Simulation summary

Zn₂Pb₃SeTe₄ (#160), on the lattice of Hg3Zn2SeTe4 by HISS+SOC → calculated lowest direct bandgap 0.717 eV
Rb2AuCl (Cmcm), +2.4% uniaxial strain along [010], other dimensions held by MS2 → calculated lowest direct bandgap 0.539 eV
ordered Cd₀.₇₅Zn₀.₂₅S₀.₅Te₀.₅ (#156), at 6 GPa by r²SCANh → calculated lowest direct bandgap 1.145 eV
ordered Cd₀.₅Zn₀.₅S₀.₂₅Se₀.₇₅ (#160) by HISS+SOC → calculated lowest direct bandgap 1.906 eV, hole effective mass mh* harmonically averaged over directions 0.353 m0
Ba2LuBiO6 (R-3) by PBEsol → calculated lowest direct bandgap 2.018 eV
ZnScPO (#129), on the lattice of YZnPO by r²SCAN0 → calculated lowest direct bandgap 2.646 eV
InKCl₃ (#146), +0.5% biaxial strain in the (0001) plane by HSEsol → calculated lowest direct bandgap 3.324 eV
Sc2GaN3 (I4/mmm), +2% biaxial strain in the (001) plane by DD-RSH-CAM → calculated lowest direct bandgap 1.865 eV
CuMgKSe₂ (#13), at 6 GPa by HSE06 → calculated lowest direct bandgap 2.847 eV
Li₃Fr₂Cl₅ (#12) by DD-r²SCANH → calculated lowest direct bandgap 8.081 eV
MgTe (#166), -1% uniaxial strain along [11-20] by DSH → calculated lowest direct bandgap 3.691 eV; vs measured: unstrained MgTe (zincblende, F-43m): band gap = 3.4 eV (direct, low temperature)
sphalerite-type CdTe, +0.8% uniaxial strain along [110] by PBEsol → calculated lowest direct bandgap 0.617 eV; vs measured: unstrained CdTe (F-43m): band gap = 1.47 eV (direct)
MgB₂C₂ (#58), at 10 GPa by LDA → calculated lowest direct bandgap 1.848 eV
BiO2 (C2/c) by HSE06 → calculated lowest direct bandgap 2.671 eV; vs measured: band gap = 2.0 eV (powder)
ordered In₀.₂₅Al₀.₇₅Sb₀.₅P₀.₅ (#156), +1% uniaxial strain along [1-100] by HSE06 → calculated lowest direct bandgap 0.746 eV, energy relative to the unstrained structure 0.781 meV atom⁻¹, axial stress under uniaxial loading (tensile positive) 0.963 GPa
hexagonal Li₃P, at 12 GPa by TASK → calculated lowest direct bandgap 3.022 eV
Sn₂PtHfS₈ (#12) by HSE06 → calculated lowest direct bandgap 1.690 eV
LiCsSO₄ (#216) by r²SCAN+rVV10 → calculated lowest direct bandgap 5.797 eV
Sn2As2Te5 (P-3m1), +1% biaxial strain in the (0001) plane by HSE06 → calculated lowest direct bandgap 0.298 eV
Mg2Zn4Se3Te3 (P3m1) by HSE06 → calculated lowest direct bandgap 1.596 eV
TaYO₄ (#125) by HSE06 → calculated lowest direct bandgap 5.998 eV; vs measured: TaYO4 (C2/c): band gap = 5.0 eV (transmittance)
ZnBeTe₂ (#160), +1.2% biaxial strain in the (0001) plane by r²SCAN0 → calculated lowest direct bandgap 3.890 eV
Ge5Si3 (Amm2) by r2SCAN → calculated lowest direct bandgap 0.688 eV
PbGeO4 (P-421m) by WC (remark: doubtful: the gap is so narrow that the bands may be crossed or inverted) → calculated lowest direct bandgap 0.479 eV
geikielite (TiMgO₃), +3% biaxial strain in the (11-20) plane, other dimensions held by HSE06 → calculated lowest direct bandgap 5.136 eV; vs measured: unstrained TiMgO3 (geikielite, R-3): band gap = 3.7 eV
SnCaF₆ (#149), at 8 GPa by v2-sregTM → calculated lowest direct bandgap 6.132 eV
SnSi₂Ge₃ (#8), +2% biaxial strain in the (001) plane by HSE06 → calculated lowest direct bandgap 1.032 eV, energy relative to the unstrained structure 8.820 meV atom⁻¹, average in-plane stress (tensile positive) 2.908 GPa
Ba2SnPbO6 (C2/m), +2% uniaxial strain along [100], other dimensions held by r2SCAN → calculated lowest direct bandgap 0.559 eV
MgO (P3m1), on the lattice of ZnO by HSE06 → calculated lowest direct bandgap 5.219 eV; vs measured: unstrained MgO (rock-salt, Fm-3m): band gap = 7.8 eV (approximate)
Ca₃BAsO₃ (#194) by HSE06 → calculated lowest direct bandgap 3.062 eV
ZnCd4S4Te (I-4) by HSE06 → calculated lowest direct bandgap 1.996 eV, hole effective mass mh* harmonically averaged over directions 0.380 m0, modulus of rigidity (Hill average) 20.00 GPa, E_Hill 53.68 GPa, elastic stiffness coefficient c11 78.96 GPa, elastic stiffness coefficient c12 42.40 GPa
ordered Ga₀.₇₅In₀.₂₅N (#160) by revPBE0 → calculated lowest direct bandgap 2.427 eV; vs measured: Ga0.75In0.25N (alloy, P63mc): band gap = 2.55 eV (film, 105 nm, 295 K, optical transmission)